First-principles data

Calculations on Al0.75Sc0.25N (wurtzite), Y content 16.7% of cation sites ((0001) film, -1% epitaxial strain, one Al28Sc12Y8N48 SQS supercell) with r2SCAN+rVV10 (remark: not checked against measurements) yield a lattice constant a of 3.318 Å and a lattice constant c of 5.125 Å.
With DFT (LDA), we obtain for Mg/Hf co-substituted GaN in the layered hexagonal phase, kept flat, with cation-site fractions of 8.33% and 8.33%, respectively (unstressed, disorder represented by a single Ga40Mg4Hf4N48 quasirandom cell) (remark: not checked against measurements) a lattice constant a of 3.338 Å and a lattice constant c of 4.609 Å.
With DFT (LDA), we obtain for polar o-HfO2 co-doped with cation-site Gd (6.25%) and anion-site F (3.12%) (unstressed, disorder represented by a single Hf30Gd2O62F2 quasirandom cell) (remark: not checked against measurements) a lattice constant a of 5.203 Å, a lattice constant b of 5.005 Å and a lattice constant c of 5.028 Å.
Calculations on Mg/Hf co-substituted GaN in the layered hexagonal phase, kept flat, with cation-site fractions of 25% and 25%, respectively (unstressed, disorder represented by a single Ga24Mg12Hf12N48 quasirandom cell) with DFT-r2SCAN (remark: not checked against measurements) yield a lattice constant a of 3.503 Å and a lattice constant c of 4.540 Å.
Calculations on Al0.75Sc0.25N (wurtzite), B content 8.33% of cation sites ((0001) film, -2% epitaxial strain, one Al32Sc12B4N48 SQS supercell) with r2SCAN+rVV10 (remark: not checked against measurements) yield a lattice constant a of 3.142 Å and a lattice constant c of 5.051 Å.
In experiments on LuPdIn (P-62m), a = 7.62, c = 3.692 Å (room-temperature powder XRD). With DFT-r2SCAN, we obtain for LuPdIn (space group P-62m) a lattice constant a of 7.660 Å and a lattice constant c of 3.679 Å.
Experimentally, ScRu3C (Pm-3m) has a = 4.031 Å (filled Cu3Au type, slightly carbon-deficient ScRu3C1-x, in equilibrium with Ru and C). Calculations on ScRu3C (space group Pm-3m) with RPBE yield a lattice constant a of 4.0983 Å.
Calculations on charge-compensated Y/Si co-doped polar orthorhombic ZrO2 (Pca2_1) with Y on 6.25% and Si on 3.12% of cation sites and vacancies on 1.56% of O sites (unstressed, disorder represented by a single Zr29Y2SiO63 quasirandom cell) with DFT-PBEsol (remark: not checked against measurements) yield a lattice constant a of 5.255 Å, a lattice constant b of 5.066 Å and a lattice constant c of 5.091 Å.
With DFT-PBEsol, we obtain for polar orthorhombic (Pca21) ZrO2 with Gd on 3.12% of the cation sites, Sc on 3.12% of the cation sites and compensating vacancies on 1.56% of the O sites (stress-free, one quasi-random Zr30GdScO63 cell) (remark: not checked against measurements) a lattice constant a of 5.259 Å, a lattice constant b of 5.063 Å and a lattice constant c of 5.094 Å.
With DFT-r2SCAN, we obtain for CsRu2As2 (space group I4/mmm) a lattice constant a of 4.076 Å and a lattice constant c of 14.694 Å.
Calculations on polar orthorhombic (Pca21) ZrO2 with Ti on 9.38% of the cation sites (stress-free, one quasi-random Zr29Ti3O64 cell) with DFT-HSE06 (remark: not checked against measurements) yield a lattice constant a of 5.291 Å, a lattice constant b of 5.026 Å and a lattice constant c of 5.068 Å.
With DFT (LDA), we obtain for layered hexagonal AlN alloyed with In (16.7% of the cation sublattice), flat layers imposed (film constrained in plane to the (0001) net of the wurtzite phase, equibiaxial strain -3%, alloy modeled by one Al40In8N48 SQS) (remark: not checked against measurements) a lattice constant a of 3.059 Å and a lattice constant c of 5.420 Å.
Calculations on zinc blende GaN with As on 8.33% of the anion sites (Ga48N44As4 cell at its equilibrium lattice parameters) with DFT (LDA) (remark: not checked against measurements) yield a lattice constant a of 4.547 Å.
Calculations on perovskite BaTiO3 with 6 Ca for Ba in 8 formula units (one quasi-random cell, stress-free, space group P42mc, pseudocubic axes a ≤ b ≤ c) with r2SCAN+rVV10 (remark: not checked against measurements) yield a lattice constant a of 3.855 Å, a lattice constant b of 3.855 Å, a lattice constant c of 3.908 Å and a volume per formula unit of 58.08 Å³.
Calculations on Ga0.75Sc0.25N (wurtzite), Lu content 16.7% of cation sites (unstressed, disorder represented by a single Ga28Sc12Lu8N48 quasirandom cell) with DFT-HSE06 (remark: not checked against measurements) yield a lattice constant a of 3.377 Å and a lattice constant c of 5.209 Å.
Calculations on a (110) superlattice of rock-salt MgO and CaO (3 and 1 cation planes in turn, stress-free, space group Pmmm, pseudocubic axes a ≤ b) with DFT-PBEsol (remark: not checked against measurements) yield a lattice constant a of 4.356 Å, a lattice constant b of 4.356 Å, a lattice constant c of 4.418 Å, a volume per formula unit of 20.96 Å³ and a largest deviation of a cell angle from 90° of 0.5 degrees.
With DFT-PBEsol, we obtain for Ca/Zr co-substituted Al0.75Sc0.25N in the layered hexagonal phase, kept flat, with cation-site fractions of 2.08% and 2.08%, respectively (unstressed, disorder represented by a single Al34Sc12ZrCaN48 quasirandom cell) (remark: not checked against measurements) a lattice constant a of 3.423 Å and a lattice constant c of 4.277 Å.
With DFT-r2SCAN, we obtain for wurtzite AlN with Sr on 12.5% of the cation sites and Si on 12.5% of the cation sites (stress-free, one quasi-random Al36Sr6Si6N48 cell) (remark: not checked against measurements) a lattice constant a of 3.192 Å and a lattice constant c of 5.118 Å.
Calculations on GaN (wurtzite), Y content 50% of cation sites (unstressed, disorder represented by a single Ga24Y24N48 quasirandom cell) with DFT-HSE06 (remark: not checked against measurements) yield a lattice constant a of 3.570 Å and a lattice constant c of 5.212 Å.
With DFT-HSE06, we obtain for wurtzite AlN with Mg on 12.5% of the cation sites and Zr on 12.5% of the cation sites, with the dopants filling whole columns along c (stress-free, Al36Mg6Zr6N48 cell) (remark: not checked against measurements) a lattice constant a of 3.212 Å and a lattice constant c of 4.995 Å.
Calculations on perovskite-phase BaTiO3 with 1 scandium and 1 tantalum co-substituted for titanium in every 8 formula units (stress-free monoclinic Cm phase, most stable ordering found, pseudocubic frame with a ≤ b ≤ c) with DFT (LDA) (remark: not checked against measurements) yield a lattice constant a of 3.968 Å, a lattice constant b of 3.968 Å, a lattice constant c of 4.009 Å, a volume per formula unit of 63.13 Å³, a mean bond angle at the anions that join octahedra of 174.7 degrees and a largest deviation of a cell angle from 90° of 0.1 degrees.
With DFT (LDA), we obtain for HfO2 (polar orthorhombic Pca2₁) doped with Sc on 12.5% of the cation sublattice and charge-balanced by vacancies on 3.12% of O sites ((111) film, -2% epitaxial strain, one Hf28Sc4O62 SQS supercell) (remark: not checked against measurements) a lattice constant a of 5.107 Å, a lattice constant b of 4.959 Å and a lattice constant c of 4.994 Å.
With DFT-PBEsol, we obtain for layered hexagonal (held flat) AlN with Y on 16.7% of the cation sites (clamped to the wurtzite phase's (0001) plane at +2% biaxial strain, one quasi-random Al40Y8N48 cell) (remark: not checked against measurements) a lattice constant a of 3.295 Å and a lattice constant c of 4.513 Å.
Calculations on polar orthorhombic (Pca21) ZrO2 with Al on 6.25% of the cation sites and compensating vacancies on 1.56% of the O sites ((111) film at -1% biaxial strain, one quasi-random Zr30Al2O63 cell) with r2SCAN+rVV10 (remark: not checked against measurements; the polar phase is strongly distorted) yield a lattice constant a of 5.244 Å, a lattice constant b of 5.036 Å and a lattice constant c of 5.049 Å.
With DFT (LDA), we obtain for wurtzite AlN with Cr on 25% of the cation sites (stress-free, one quasi-random Al36Cr12N48 cell) (remark: not checked against measurements) a lattice constant a of 3.111 Å and a lattice constant c of 4.944 Å.
Calculations on polar orthorhombic (Pca21) Hf0.5Zr0.5O2 with La on 6.25% of the cation sites and P on 6.25% of the cation sites (stress-free, one quasi-random Hf14Zr14La2P2O64 cell) with DFT-r2SCAN (remark: not checked against measurements; the polar phase is strongly distorted; a more distorted form of the stress-free polar phase is lower) yield a lattice constant a of 5.338 Å, a lattice constant b of 5.091 Å and a lattice constant c of 5.128 Å.
Measurements on PtAl2 (Fm-3m) find a = 5.922 Å (cubic). With DFT-r2SCAN, we obtain for fluorite-type PtAl2 (space group Fm-3m) a lattice constant a of 5.9055 Å.
With DFT-r2SCAN, we obtain for layered hexagonal (held flat) Al0.67Sc0.33N with Ca on 8.33% of the cation sites and O on 8.33% of the anion sites (stress-free, one quasi-random Al28Sc16Ca4N44O4 cell) (remark: not checked against measurements) a lattice constant a of 3.478 Å and a lattice constant c of 4.377 Å.
Calculations on zinc- and silicon-codoped wurtzite GaN, with 8.33% and 8.33% of cation sites occupied, respectively ((0001) film, 0% epitaxial strain, one Ga40Zn4Si4N48 SQS supercell) with DFT-r2SCAN (remark: not checked against measurements) yield a lattice constant a of 3.169 Å and a lattice constant c of 5.168 Å.
As measured, WB (Cmcm) has a = 3.19 Å (oC8, on the paper's own axes). Calculations on β-WB (space group Cmcm) (axes c < a < b) with RPBE yield a lattice constant a of 3.193 Å, a lattice constant b of 8.540 Å and a lattice constant c of 3.117 Å.
With DFT-r2SCAN, we obtain for Lu3Cu4Si4 (space group Immm) (c > b > a) a lattice constant a of 4.037 Å, a lattice constant b of 6.449 Å and a lattice constant c of 13.357 Å.
With r2SCAN+rVV10, we obtain for AlN (wurtzite), La content 8.33% of cation sites ((0001) film, +3% epitaxial strain, one Al44La4N48 SQS supercell) (remark: not checked against measurements) a lattice constant a of 3.275 Å and a lattice constant c of 4.971 Å.